Calculated properties

trigonal Se (P3_121, No. 152) by HSE06 → computed direct band gap 1.819 eV [experiment: smallest direct gap = 1.95 eV (at an unstated temperature)]
Ca1 Cd1 F4 (P4/mmm, No. 123), biaxially strained by +0.8% in the (100) plane by HSE06 → computed direct band gap 6.337 eV